Calculated properties

HSE gives BaCaPt$_{2}$O$_{6}$ in Amm2, no. 38 a calculated energy band gap of 2.60 eV. v2-sregTM predicts that MgZn$_{2}$O$_{3}$ in I4/mmm, no. 139 (1.5 GPa) has a calculated energy band gap of 1.79 eV. Experimentally, MgZn2O3 (alloy, P63mc) has a band gap of 3.99 eV (film, optical transmission). HSEsol gives In$_{2}$Ga$_{3}$N$_{2}$As$_{3}$ in Imm2, no. 44 a calculated energy band gap of 0.00 eV. GW (G0W0 from r²SCAN) gives BaSr3C8 in C2 a calculated energy band gap of 4.42 eV. HSE gives 2H-barium nickel trioxide in P6₃/mmc (-0.75% biaxial strain parallel to (10-10)) a calculated energy band gap of 3.18 eV. TM gives Ce$_{3}$Ni$_{2}$O$_{6}$ in I4/mmm, no. 139 (remark: doubtful) a calculated energy band gap of 0.00 eV. PBE0 predicts that CuAlCl$_{4}$ in I$\bar{4}$, no. 82 has a calculated energy band gap of 5.37 eV. In the lab, CuAlCl4 (P-42c) shows an optical gap of 4.39 eV (powder, diffuse reflectance). B3LYP predicts that MoN$_{2}$ in P6$_{3}$/mmc, no. 194 (20 GPa) has a calculated energy band gap of 2.22 eV.